DFT results

* LiBePdBr₅ (space group Pm): r2SCAN, of the electrons alone, at long wavelengths birefringence 0.511, refractive index 1.948
* zinc oxalate (ZnC₂O₄) (space group P2₁/c): r2SCAN, of the electrons alone birefringence 0.221, refractive index 1.744
* Tl₂AgCuI₄ (space group I4̄2m): r2SCAN, of the electrons alone birefringence 0.071, refractive index 2.536
* sodium bismuth titanate (NaBiTi₂O₆) (space group R3): HSE06, of the electrons alone, at long wavelengths birefringence 0.205, refractive index 2.308; vs observed: NaBiTi2O6 (alloy, R3c): refractive index 2.321 (film, transmission fringes)
* gallium(III) sulfide (Ga₂S₃) (space group Cmc2₁): r2SCAN, of the electrons alone birefringence 0.064, refractive index 2.418; vs observed: Ga2S3 (β, monoclinic, Cc): size of the birefringence 0.0239 (single crystal)
* Cs₂TeSe₂ (space group Cmc2₁): r2SCAN, of the electrons alone, at long wavelengths birefringence 0.704, refractive index 2.385
* TlCuTe (space group Pnma): r2SCAN, of the electrons alone birefringence 0.413, refractive index 4.522
* Na₂PtSe₂ (space group Cmc2₁): r2SCAN, of the electrons alone birefringence 0.906
* Na3ScF6 (space group P21/c): r2SCAN, of the electrons alone, at long wavelengths birefringence 0.008, refractive index 1.413; vs observed: refractive index 1.368 (β, at 589 nm, in the basal plane)
* ReSi₂CN₃ (space group R3m): r2SCAN, of the electrons alone, at long wavelengths birefringence 0.822, refractive index 2.700
* rhombohedral gallium fluoride: r2SCAN, of the electrons alone, at long wavelengths birefringence 0.011, refractive index 1.504; vs observed: refractive index 1.438 (at 589 nm)
* ScGa₂AsO₆ (space group P3̄): r2SCAN, of the electrons alone, at long wavelengths birefringence 0.133, refractive index 1.977
* NaSrB5O9 (space group P1): r2SCAN, of the electrons alone, at long wavelengths birefringence 0.074, refractive index 1.515
* Ba₂Mg₂SeS₃ (space group Cm): r2SCAN, of the electrons alone, at long wavelengths birefringence 0.028, refractive index 2.136
* zinc tungstate (ZnWO₄) (space group P2/c): r2SCAN, of the electrons alone birefringence 0.156, refractive index 2.223; vs observed: refractive index 2.2
* Ta(TeO₃)₂Cl (space group P1̄): r2SCAN, of the electrons alone, at long wavelengths birefringence 0.254, refractive index 2.141
* LaBr₄O₂(ClO₂) (space group P1): r2SCAN, of the electrons alone birefringence 1.022, refractive index 2.183
* HgSb₂S₄ (space group C2/m): r2SCAN, of the electrons alone birefringence 0.535, refractive index 3.036
* tetragonal thallium indium diselenide: r2SCAN, of the electrons alone birefringence 0.151, refractive index 2.905; vs observed: refractive index 3.26 (at 1150 nm, along c, Sellmeier fit to earlier ellipsometry data)
* Hg₂SiTe₄ (space group I4̄): r2SCAN, of the electrons alone, at long wavelengths birefringence 0.146, refractive index 3.373
* CsSbS₂ (space group C2/c): r2SCAN, of the electrons alone, at long wavelengths birefringence 0.724
* RbB₂F₇ (space group C2/c): r2SCAN, of the electrons alone, at long wavelengths birefringence 0.014, refractive index 1.313
* parapierrotite (TlSb₅S₈): r2SCAN, of the electrons alone, at long wavelengths birefringence 0.528, refractive index 3.080
* BeBrCl (space group C2/m): r2SCAN, of the electrons alone, at long wavelengths birefringence 0.122, refractive index 1.671